{"formula": "MoSnS2Se2", "case": "sheet, on the lattice of ZrSnS2Se2", "xc": "hybrid DFT (HSE06)", "computed bandgap energy [eV]": 0.00}
{"formula": "ordered Sc0.8In0.2N", "sg": "C2/m", "xc": "PET-MAD-S 1.6 (machine-learned potential)", "Hill shear modulus [GPa]": 140.0, "Hill-averaged Young's modulus [GPa]": 336.9, "ν (Hill average)": 0.203, "polycrystalline longitudinal sound velocity [km s⁻¹]": 8.473, "aggregate shear-wave velocity VS [km s⁻¹]": 5.170, "elastic Debye temperature θD [K]": 751.8}
{"formula": "FePSe3", "sg": "R-3", "xc": "DFT (PBEsol)", "remark": "doubtful", "DOS within ~0.2 eV of EF [states/eV per atom]": 0.598}
{"formula": "MgZrAgTl", "sg": "F-43m", "xc": "DFT (PBEsol)", "computed bandgap energy [eV]": 0.00}
{"formula": "L12 Fe3Pt", "sg": "Pm-3m", "case": "+1% biaxial strain in the (001) plane", "xc": "CHGNet 0.3.0 (machine-learned potential)", "volume [Å3/atom]": 13.0, "lab value": "unstrained Fe3Pt (Pm-3m): volume = 14.49 Å³/atom (diffraction)"}
{"formula": "GdY3Fe4O12", "sg": "Pm", "xc": "PBE+U", "computed band gap on the k-point mesh, which may exceed the true gap (0 if below 0.1 eV) [eV]": 2.89}
{"formula": "SnGeSe2", "sg": "Cm", "xc": "DFT (PBE)", "remark": "without LO-TO splitting", "maximum zone-center phonon frequency (no LO-TO splitting) [1/cm]": 166}
{"formula": "Zn4InGaO7", "sg": "P63/mmc", "case": "+2.4% biaxial strain in the (0001) plane", "xc": "DFT (PBE)", "εzz (z normal to the (0001) plane) [%]": -2.038}
{"formula": "MgCdSn2O6", "sg": "R3", "xc": "DFT (PBE)", "elastic Debye temperature θD [K]": 432.1}
{"formula": "ordered NaCl0.6I0.4", "sg": "C2/m", "case": "(001) biaxial strain, ε = -1%", "xc": "PET-OMAD-S (machine-learned potential)", "energy relative to the unstrained structure [meV per atom]": 0.690, "mean in-plane stress (negative in compression) [GPa]": -0.391}
{"formula": "Al3AsSb2", "sg": "Imm2", "xc": "DFT (r2SCAN)", "unit cell dimension a [Å]": 4.251, "unit cell dimension b [Å]": 12.76, "c-axis lattice parameter [Å]": 6.010, "mass density [g cm⁻³]": 4.069, "average nearest-neighbour interatomic distance [Å]": 2.538}
{"formula": "WTi3Si4", "sg": "Pm", "case": "P = 7.5 GPa", "xc": "DFT (PBE)", "largest Ti–ligand distance in the first coordination shell [Å]": 2.703, "ΔV/V0 [%]": -4.079}
{"formula": "LaLuSc2O6", "sg": "P-3m1", "xc": "MACE-MPA-0 (machine-learned potential)", "elastic stiffness constant C44 [GPa]": 80.01, "ν (Hill average)": 0.314, "polycrystalline longitudinal sound velocity [km s⁻¹]": 6.208, "aggregate shear-wave velocity VS [km s⁻¹]": 3.233, "elastic Debye temperature θD [K]": 444.9}
{"formula": "SiO2 (silica)", "sg": "I41/amd", "case": "-2.4% [100] uniaxial strain", "xc": "DFT (PBE)", "lowest optical-branch frequency at the BZ center (negative for an imaginary mode) [1/cm]": 328.9}
{"formula": "TiAlCu2", "sg": "P4mm", "xc": "EAM (force field)", "remark": "doubtful: it relaxed to a cell whose proportions differ from the given one's by over 8%", "lowest optical-branch frequency at the BZ center (negative for an imaginary mode) [1/cm]": 137.6}
{"formula": "BaPbZr2O6", "sg": "Pmm2", "case": "-1.6% [001] uniaxial strain", "xc": "LAK", "remark": "doubtful", "hole effective mass mh* harmonically averaged over directions [m0]": 1.671}
{"formula": "Ba4Y2ScGaSe10", "sg": "Cm", "xc": "PET-OMat-S (machine-learned potential)", "lowest optical-branch frequency at the BZ center (negative for an imaginary mode) [1/cm]": 32.89}
{"formula": "HfMoSi2C4", "sg": "P3m1", "case": "(0001) biaxial strain, ε = -1%", "xc": "DFT (r2SCAN)", "remark": "doubtful", "DOS within ~0.2 eV of EF [states/eV per atom]": 0.238}
{"formula": "InP (indium phosphide)", "case": "-1.5% strain along the [110] axis, no transverse cell relaxation", "xc": "SevenNet-0+D3(BJ) (machine-learned potential)", "energy relative to the unstrained structure [meV per atom]": 1.829, "uniaxial stress (tension positive) [GPa]": -1.539}
{"formula": "InBPAs", "sg": "Pmm2", "xc": "PET-OMAD-S (machine-learned potential)", "formation energy [eV per atom]": 0.10}
{"formula": "WC (tungsten carbide)", "sg": "P63mc", "xc": "DFT (PBEsol)", "volume [Å3/atom]": 12.5, "lab value": "WC (P-6m2): volume = 10.38 Å³/atom (300 K, diffraction)"}
{"formula": "Cu2InGaO4", "sg": "P-3m1", "case": "(10-10) biaxial strain, ε = +2.4%", "xc": "HSE03", "remark": "doubtful: it includes the strain energy of another functional's geometry", "energy relative to the unstrained structure [meV per atom]": 20.92}
{"formula": "YScAlN3", "sg": "I4mm", "xc": "DFT (PBEsol)", "remark": "doubtful: the gap is so narrow that the bands may be inverted", "hole effective mass mh* harmonically averaged over directions [m0]": 0.385}
{"formula": "Ag2AuAsCl6", "sg": "Fm-3m", "case": "fixed K2AuAsCl6 cell", "xc": "DFT (PBEsol)", "average nearest-neighbour interatomic distance [Å]": 2.720, "mean bond length between the Ag site and its 12 nearest neighbours [Å]": 3.590}